DFT results

r2SCAN meta-GGA gives LaIr3Ge2 (P6/mmm) a formation energy of -0.72 eV/atom.
optB86b-vdW gives 2H-TaS2 (P63/mmc) a formation energy of -1.13 eV/atom. As measured, it has a formation enthalpy of -354 kJ/mol (powder, Kubaschewski's thermochemical tables).